Computed values

IrRu2Co in P-6m2; MACE-MPA-0 (machine-learned potential); bulk modulus 320 GPa
Ca₂In₂O₅ in No. 46, +1% biaxial strain in the (001) plane; MACE-MPA-0 (machine-learned potential); volume 15 Å³/atom
wurtzite cadmium telluride; DFT (LDA); lowest optical phonon at the zone centre (negative if imaginary) 27.66 cm⁻¹
Ti₂GaAl in No. 123, +1.5% biaxial strain in the (001) plane; DFT-r2SCAN; density of states within about 0.2 eV of the Fermi level 0.738 states/eV per atom; energy relative to the unstrained cell 3.790 meV/atom; mean in-plane stress, positive in tension 2.810 GPa
Sc₂GaAlO₆ in No. 187, at 4 GPa; DFT (LDA); mean electron effective mass 0.59 m_e
Y₂GeSiO₇ in No. 8; MACE-MPA-0+D3(BJ) (machine-learned potential); shear modulus (Hill average) 49.52 GPa; Young's modulus (Hill average) 131.6 GPa
AuCuSn2 in P-3m1, +3% uniaxial strain along [0001], other dimensions held; DFT (LDA) (remark: doubtful); energy relative to the unstrained cell 9.424 meV/atom
TiSi3C4 in P3m1; GFN1-xTB (tight binding); lowest optical phonon at the zone centre (negative if imaginary) 106.1 cm⁻¹
Rb₄TiPtBr₁₂ in No. 164; DFT-HSE06; calculated band gap 2.4 eV
gamma-cesium lead iodide in No. 62; DFT (LDA); calculated smallest direct gap 2.375 eV
SnGeSe₂, two-dimensional crystal, +4.5% biaxial strain in its plane; DFT (LDA); energy relative to the unstrained cell 27.41 meV/atom; mean in-plane stress, positive in tension 4.029 N/m
Al₂SeS in No. 156, +4.5% biaxial strain in the (0001) plane, other dimensions held; r²SCAN+D3(BJ) (remark: doubtful); energy relative to the unstrained cell 37.55 meV/atom
HfWSe₅ in No. 107, at 2 GPa; PET-OMat-S (machine-learned potential); volume 39 Å³/atom
δ-tungsten mononitride in No. 187; DFT-PBEsol; bulk modulus 407 GPa; vs measured: bulk modulus = 383 GPa
TaSnS₄ in No. 10; optB86b-vdW; calculated band gap 0.0 eV
AlSiGeTaO₈ in No. 119; PW91; calculated band gap 3.8 eV